Calculated properties

- CeTh2O6 (P-3m1): r2SCAN ΔHf -4.0 eV/atom
- tetragonal BaNi2As2 (I4/mmm): r2SCAN ΔHf -0.7 eV/atom
- LiMnS2 (I4_1/amd): r2SCAN ΔHf -1.1 eV/atom
- Bi2Ge2Te5 (P3m1): vdW-DF-cx ΔHf -0.1 eV/atom [measured: Bi2Ge2Te5 (P-3m1): formation enthalpy = -210 kJ/mol (powder, 298 K, EMF of concentration cells)]
- K3Au4Te4 (P-6m2): r2SCAN ΔHf -0.6 eV/atom
- Rb2PtI6 (P4/mnc): r2SCAN+rVV10 ΔHf -0.9 eV/atom
- Ce3Ni2Sn7 (Cmmm): r2SCAN ΔHf -0.6 eV/atom
- V4GeB4C (R3m): r2SCAN ΔHf -0.6 eV/atom
- LiLa2VO6 (Fm-3m): PBE ΔHf -2.9 eV/atom
- MgMnGa (P2_1/m): r2SCAN ΔHf -0.2 eV/atom
- MnFe2S4 (Imma): r2SCAN ΔHf -0.7 eV/atom
- CaBeSiO4 (Cc): r2SCAN ΔHf -3.2 eV/atom
- Co5(PO4)3 (P1): r2SCAN ΔHf -1.7 eV/atom
- KZn4Sb3 (P4/mmm): r2SCAN ΔHf -0.2 eV/atom
- Y(OH)3 (R3c): r2SCAN+rVV10 ΔHf -2.1 eV/atom [measured: Y(OH)3 (P63/m): formation enthalpy = -339.5 kcal/mol (298 K)]
- CaTiF6 (Fm-3m): r2SCAN+U ΔHf -3.9 eV/atom